{"compound": "CaCoGe2O6", "space_group": "C2/c", "method": "r²SCAN+U", "cell volume per atom [Å³ per atom]": 12.0}
{"compound": "Ag2AsS2", "space_group": "Pc", "method": "r²SCAN+rVV10", "cell volume per atom [Å³ per atom]": 20.9, "experimental value": "volume = 21.05 Å³/atom (diffraction)"}
{"compound": "orthorhombic Ni4La3As4", "space_group": "Immm", "method": "r2SCAN meta-GGA", "cell volume per atom [Å³ per atom]": 19.0}
{"compound": "tetragonal TiTbSi", "space_group": "P4/nmm", "method": "r2SCAN meta-GGA", "cell volume per atom [Å³ per atom]": 20.8, "experimental value": "volume = 20.44 Å³/atom (diffraction)"}
{"compound": "rhombohedral Cu15Rh2Sr2", "space_group": "R-3m", "method": "r2SCAN meta-GGA", "cell volume per atom [Å³ per atom]": 14.2}
{"compound": "orthorhombic LaSeI", "space_group": "Pmmn", "method": "r2SCAN meta-GGA", "cell volume per atom [Å³ per atom]": 42.8}
{"compound": "LaAu3Si2", "space_group": "C2/m", "method": "r2SCAN meta-GGA", "cell volume per atom [Å³ per atom]": 19.7}
{"compound": "SrCa2Zn4", "space_group": "Immm", "method": "DFT-LDA", "cell volume per atom [Å³ per atom]": 23.5}
{"compound": "orthorhombic MoP", "space_group": "Pnma", "method": "r2SCAN meta-GGA", "cell volume per atom [Å³ per atom]": 14.5, "experimental value": "MoP (P-6m2): volume = 14.35 Å³/atom (diffraction)"}
{"compound": "tetragonal double perovskite Sr2CdWO6", "space_group": "I4/m", "method": "r2SCAN meta-GGA", "cell volume per atom [Å³ per atom]": 13.6}
{"compound": "tetragonal Dy2O2Te", "space_group": "I4/mmm", "method": "HSE06 hybrid DFT", "cell volume per atom [Å³ per atom]": 19.0, "experimental value": "volume = 19.09 Å³/atom (diffraction)"}
{"compound": "Sr2Bi4Ti5O18", "space_group": "Aea2", "method": "r²SCAN+rVV10", "cell volume per atom [Å³ per atom]": 12.4}